Simulation summary

1. AgCuIn2 (Pmm2, #25): MACE-MPA-0 (machine-learned potential) mean atomic volume 20.3 Å^3/atom
2. ZrMo (Pm-3m): r2SCAN mean atomic volume 18.5 Å^3/atom
3. rock salt NaF (Fm-3m, #225), at 1.5 GPa: PET-OMAD-S+D3(BJ) (machine-learned potential) mean atomic volume 11.7 Å^3/atom [expt.: NaF (Fm-3m) at ambient pressure: volume 12.49 Å³/atom (341 K, diffraction)]
4. Cr3Si-type Nb3Sb: LDA (remark: doubtful) N(E) within ~0.2 eV of EF 0.470 states/eV per atom